Simulation summary

SrLu2Te4 (C2/m) by HSE06 hybrid DFT → calculated Eg (direct) 1.82 eV
BaMgZnBi2 (P3m1, trigonal) by HSE06+D3 → calculated Eg (direct) 0.19 eV, calculated density 7.01 g cm⁻³, E_hull (compound itself excluded from the hull) 51 meV per atom
HgBrCl (Cmc21) by r2SCAN+D4 → calculated Eg (direct) 2.94 eV
Bi3Ga3Cr2O12 (Ia-3d, cubic) by r2SCAN+U → calculated Eg (direct) 2.65 eV
La2ZnTiO6 (R-3) by HSE06 hybrid DFT → calculated Eg (direct) 4.86 eV; vs experiment: La2ZnTiO6 (P21/c): band gap = 3.9 eV (powder, diffuse reflectance)
Cs2HgPdF6 (Fm-3m) by r2SCAN meta-GGA → calculated Eg (direct) 1.24 eV
Na2CuP (Cmcm, orthorhombic) by HSE06 hybrid DFT → calculated Eg (direct) 1.47 eV, calculated density 2.95 g cm⁻³, E_hull (compound itself excluded from the hull) -45 meV per atom
Rb2MnF5 (P4/mmm, tetragonal) by r2SCAN+U → calculated Eg (direct) 2.25 eV
IrSi3BAs4 (P1, triclinic) by HSE06 hybrid DFT → calculated Eg (direct) 2.25 eV
CuAlS2 (R3m) by r2SCAN meta-GGA → calculated Eg (direct) 2.14 eV; vs experiment: CuAlS2 (I-42d): band gap = 3.5 eV (optical absorption and thermoreflectance)
(SO2)(SCl3)(SO3Cl) (P1, triclinic) by HSE06 hybrid DFT → calculated Eg (direct) 4.03 eV
lithium carbonate (C2, monoclinic) by HSE06 hybrid DFT → calculated Eg (direct) 7.23 eV; vs experiment: Li2CO3 (C2/c): optical gap = 7.5 eV (roughly, between 7.1 and 7.6 eV by the onset's assumed shape, at 295 K, by reflection electron energy loss spectroscopy)